DFT results

1. 2H-silicon: GW (G0W0@LDA) computed smallest direct gap 1.598 eV; vs measured: Si (phase not stated): smallest direct gap = 3.4 eV (4.2 K, at the Γ point)
2. ordered Mg0.5Zn0.5O [P-4m2], +2% biaxial strain parallel to (100): SCAN computed smallest direct gap 2.298 eV; vs measured: Mg0.5Zn0.5O (alloy, P63mc): band gap = 4.5 eV (film)
3. AlB2N3 [I-4m2], -0.8% biaxial strain parallel to (001): DFT (PBEsol) computed smallest direct gap 3.524 eV
4. Al3AsSb2 [P3m1], under uniaxial strain of +3% in the [0001] direction, other dimensions fixed: LAK computed smallest direct gap 0.811 eV
5. AlH3 [R-3c], -1% biaxial strain in the (10-10) plane: r2SCAN meta-GGA computed smallest direct gap 3.336 eV; vs measured: unstrained AlH3 (R-3c): optical gap = 3.72 eV (powder, UV-vis diffuse reflectance absorption edge)
6. InB3N4 [P-43m], +1.5% biaxial strain parallel to (001), zero out-of-plane strain: GW (G0W0@PBE) computed smallest direct gap 4.354 eV
7. B1 lithium chloride: DFT (PBE) computed smallest direct gap 6.450 eV; vs measured: band gap = 9.4 eV
8. cooperite (platinum(II) sulfide), pressurized to 4 GPa: r2SCAN meta-GGA computed smallest direct gap 0.767 eV; vs measured: PtS (P42/mmc) at ambient pressure: optical gap = 0.8 eV (300 K, direct)
9. CsO3Br [R3m]: HSE06 hybrid DFT computed smallest direct gap 5.511 eV
10. orthorhombic silicon disulfide, +1.2% biaxial strain parallel to (100): PBE+D3(BJ) computed smallest direct gap 3.009 eV
11. wurtzite aluminum nitride, +2% biaxial strain parallel to (0001): HSE06@PBE computed smallest direct gap 5.087 eV; vs measured: unstrained AlN (P63mc): band gap = 6.23 eV (300 K)
12. BeZnSeTe [P3m1]: HSE06@PBE computed smallest direct gap 2.203 eV
13. cubic aluminum arsenide, -3% uniaxial deformation along [110]: GLLB-SC computed smallest direct gap 3.039 eV; vs measured: unstrained AlAs (zincblende, F-43m): smallest direct gap = 3.03 eV (300 K, excitonic gap, high impurity content, photoluminescence)
14. zinc-blende indium phosphide [F-43m], +1.2% uniaxial deformation along [111]: HSE03 computed smallest direct gap 1.205 eV; vs measured: unstrained InP (sphalerite, F-43m): band gap = 1.35 eV (at Γ)
15. RbICl2 [R-3m]: GW (G0W0@PBE) computed smallest direct gap 4.647 eV
16. Hg2ZnTe3 [P3m1]: HSE06 hybrid DFT computed smallest direct gap 0.337 eV